HgZn3S2Se2 [P3m1] by AM05+U => calculated Eg (direct) 0.939 eV
Pt2PdGa [P4/mmm] by PET-OMat-S (machine-learned potential) (remark: without LO-TO splitting) => highest Γ-point phonon frequency 214 cm⁻¹
TaAsO [P21/c] by r2SCAN => atomic volume 15 Å³/atom
delafossite ScCuO2 [R-3m], +1% (11-20) biaxial strain by r2SCAN0 => atomic volume 13 Å³/atom; vs measured: unstrained ScCuO2 (R-3m): volume 12.75 Å³/atom (diffraction)
Hf2ZrTe3S2Se [Cm] by optB88-vdW => electronic density of states near the Fermi level (within about 0.4 eV) 0.206 states/eV per atom, mixing energy relative to Hf2ZrS5Se and Hf2ZrTe5Se in the Cm structure 14.31 meV/atom
LaMnSbO6 [P312] by PBEsol => atomic volume 13 Å³/atom
scheelite-type ScVO4 by N12-SX => calculated Eg (direct) 4.001 eV; vs measured: ScVO4 (I41/amd): optical gap 3.49 eV (77 K, lowest band of the luminescence excitation spectrum)
GaAl3N3As [P3m1], -0.8% biaxial strain in the (0001) plane by HSE06 => electronic density of states near the Fermi level (within about 0.2 eV) 0.089 states/eV per atom, strain energy 1.461 meV/atom, mean biaxial stress (tension positive) -2.399 GPa
SrRhGa [P4/nmm], -0.75% (001) biaxial strain by r2SCAN (remark: without LO-TO splitting) => highest Γ-point phonon frequency 234 cm⁻¹
ZrTaFe2 [P4/mmm] by LDA => calculated energy gap 0.0 eV
La3Cd2Sn2 [Immm] by PBEsol => formation energy from the elements -0.6 eV/atom
CaTlO6Br [P312] by MACE-MPA-0 (machine-learned potential) => formation energy from the elements -0.8 eV/atom
SnSi5C6 [P-4m2] by r2SCAN (remark: doubtful: two programs disagree under PBEsol) => electron effective mass 0.29 m0
RbZnScBr6 [P312] by HSE06 => calculated Eg (direct) 4.241 eV, Hill-averaged shear modulus GH 6.08 GPa, Young's modulus (Voigt–Reuss–Hill average) 16.02 GPa, elastic constant C11 32.61 GPa, elastic constant C12 14.81 GPa, elastic constant C13 9.17 GPa
B4PAs2Sb [Pmm2], +0.5% (100) biaxial strain by PBEsol (remark: without LO-TO splitting) => highest Γ-point phonon frequency 717 cm⁻¹
CaPbF6 [R-3] by r2SCAN => calculated energy gap 3.5 eV
V2Ru3Zn [P4/mmm] by HSE12 => calculated energy gap 0.0 eV
KIrTe2 [P-3m1] by PBEsol (remark: without LO-TO splitting) => highest Γ-point phonon frequency 185 cm⁻¹
Mg2ZrS2O2 [Cm] by MACE-MPA-0 (machine-learned potential) => bulk elastic modulus 69 GPa
FrYTe2 [P63/mmc] by r2SCAN+SOC => atomic volume 41 Å³/atom
BeZn4S3Te2 [R3m], +2% biaxial strain in the (10-10) plane by PET-OMat-S (machine-learned potential) => atomic volume 23 Å³/atom
SnWMoS6 [Cm] by r2SCAN+rVV10 => frequency of the lowest Γ-point optical mode (negative values denote imaginary frequencies) 42.85 cm⁻¹
AgCu2SbTe4 [I-42m], +1.5% (110) biaxial strain by r2SCAN => a-axis length 6.228 Å, unit-cell parameter c 12.40 Å, density 5.989 g cm⁻³, mean nearest-neighbour distance 2.637 Å, d_min(Te–first shell) 2.575 Å, maximum first-shell Te–neighbour separation r_max 2.843 Å
W2Cr3Si [Amm2] by r2SCAN => electronic density of states near the Fermi level (within about 0.2 eV) 0.613 states/eV per atom
NiSn2 [Fm-3m] by LDA => frequency of the lowest Γ-point optical mode (negative values denote imaginary frequencies) 150.1 cm⁻¹
GaSb by PBEsol => atomic volume 29 Å³/atom
NbWMo2Si8 [P4/mmm] by rev-vdW-DF2 => electronic density of states near the Fermi level (within about 0.4 eV) 0.207 states/eV per atom
NaNbOCl4 [C2] by rVV10 => mean distance d_avg of the 2 nearest atoms from the Nb site 1.980 Å
Ba4Se2BrCl3 [Cm] by GW (G₀W₀@r2SCAN) => calculated energy gap 5.0 eV
NbMoCN [R3m], at 2.5 GPa by PET-OMAD-S (machine-learned potential) => atomic volume 10 Å³/atom
SrAg2Se2 [P-3m1] by vdW-DF3-opt1 => elastic constant C33 88.17 GPa, elastic constant C44 12.55 GPa, Poisson's ratio (Voigt–Reuss–Hill average) 0.356, longitudinal sound velocity vl (polycrystalline) 3.572 km s⁻¹, polycrystalline shear wave velocity 1.689 km s⁻¹, Debye temperature derived from elastic moduli 196.9 K
Li6AsSb [P-6m2] by PBEsol => frequency of the lowest Γ-point optical mode (negative values denote imaginary frequencies) 68.71 cm⁻¹, average high-frequency dielectric constant 8.044, orientationally averaged refractive index in the long-wavelength limit 2.836